Q: What does DFT (r2SCAN) give for GaAsO4 (space group Cmmm)?
A: The formation energy per atom is -1.61 eV atom⁻¹.
As measured, GaAsO4 (P3121) has a formation enthalpy of -240.6 kcal/mol (298 K).

Task: estimate the band alignment in G0W0 (on r2SCAN's bands) result for the (110) facet of thallium tantalum selenide (space group I-43m, #217).
Answer: quasiparticle ionisation energy (IE) from G_0W_0 6.15 eV and electron affinity χ of the lowest-energy surface from G_0W_0 3.02 eV

Q: What does VASP (HSE06, coarse mesh) give for GaSb at +1.2% strain?
A: The bimolecular radiative recombination coefficient B is 1.92 10⁻¹⁰ cm³/s, the log10 of the direct electron Auger coefficient Cn is -28.74 cm⁶/s, the log10 of the phononless hole Auger coefficient is -28.75 cm⁶/s and the energy of the lowest X or L valley above the Γ valley is 0.253 eV.

Q: What does hybrid DFT (HSE06) give for Ra5Sc4O11 (space group I4/mmm)?
A: The calculated Eg^dir is 3.02 eV.

Q: What does DFT (r2SCAN) give for barium bromate (space group Fdd2, #43)?
A: The ρ is 4.00 g/cc, the E_hull (compound itself excluded from the hull) is 131 meV per atom and the cohesive energy Ec is 3.15 eV atom⁻¹.

Task: estimate the VASP (r2SCAN) result for GaP subjected to +0.6% strain with Mg impurities at a density of 1.5×10¹³ cm⁻³ (remark: the next with an even envelope).
Answer: separation from the next energy level 33.3 meV

Q: What does hybrid DFT (HSE06) give for gallium(III) nitride?
A: The mean atomic volume is 11.4 A^3/atom.
Experiment gives it a volume of 11.52 Å³/atom (diffraction).

Task: estimate the r2SCAN+rVV10 result for the (0001) facet of Hf9Pb2C8 (space group R-3m, #166).
Answer: surface energy per unit area 0.26 J/m2